Calculated properties

With PBEsol+U, we obtain for MnNiTi2O6 (No. 146) ([11-20]–[0001] shear strain: +2.25%) a highest spin magnetic moment among all atomic sites of 4.487 Bohr magnetons. Calculations on IrCoNiSi6 (I4mm) with MACE-MPA-0 (machine-learned potential) yield a c44 of 67.64 GPa, a ν (Hill average) of 0.373, a polycrystalline P-wave velocity of 6.171 km s⁻¹, an isotropic aggregate VS of 2.775 km s⁻¹ and a θD from elastic constants of 386.9 K. Calculations on hexagonal InGaO3 with r2SCAN yield an E_form of -2.00 eV per atom. With r2SCAN, we obtain for GeSi9C4 (No. 8) a DOS near EF (about ±0.4 eV) of 0.081 states/eV per atom. With optB88-vdW, we obtain for CrTiCN (R3m) (-3% biaxial strain in the (0001) plane) (remark: doubtful) a net spin moment of 0.24 μB per atom. With MACE-MPA-0 (machine-learned potential), we obtain for CuInCl4 (No. 166) (remark: without LO-TO splitting) a highest Γ-point phonon frequency of 392 1/cm. With PBE+D3(BJ), we obtain for Bi2S3 (Pnma) (+1% uniaxial strain along [010]) an a of 11.09 angstrom, a unit-cell edge length b of 4.016 angstrom, a length of lattice vector c of 10.92 angstrom, a density of 7.021 g/cm³, a mean nearest-neighbor separation of 2.688 angstrom and a min. Bi–1NN distance of 2.640 angstrom. Experiment gives Bi2S3 (Pnma) a = 11.322 Å (powder X-ray diffraction, on the paper's own axes). Experiment gives unstrained Bi2S3 (bismuthinite, Pnma) a density of 6.78 g/cm³ (natural mineral). With EAM (force field), we obtain for Co2PdNi4 (No. 166) ((0001) plane strained biaxially by -1.2%) an E_strain of 3.766 meV atom⁻¹ and a half-trace of the in-plane stress tensor (compression negative) of -4.459 GPa. With r2SCAN, we obtain for PbSiGe2 (No. 115) (ε = +2.4% along [100], all other strain components zero) (remark: doubtful) a DOS near EF (about ±0.2 eV) of 0.062 states/eV per atom. With r2SCAN, we obtain for HfTaNbZrO8 (Cmm2) (+2% uniaxial strain along [100]) an a of 6.994 angstrom, a unit-cell edge length b of 6.886 angstrom, a length of lattice vector c of 6.208 angstrom, a density of 7.460 g/cm³, a mean nearest-neighbor separation of 2.037 angstrom and a min. Ta–1NN distance of 2.010 angstrom. Calculations on TaNbC2 (No. 187) (pressurized to 10 GPa) with PBE yield a wavenumber of the lowest-lying optical phonon at the Brillouin zone centre (negative if imaginary) of 213.1 1/cm. With PBE, we obtain for GeSi2O6 (No. 21) (under uniaxial strain of +1.6% in the [001] direction) (remark: doubtful: the differences between the cells may be largely numerical noise or rounding) a harmonic average of the effective mass of holes over crystal directions of 2.774 m₀.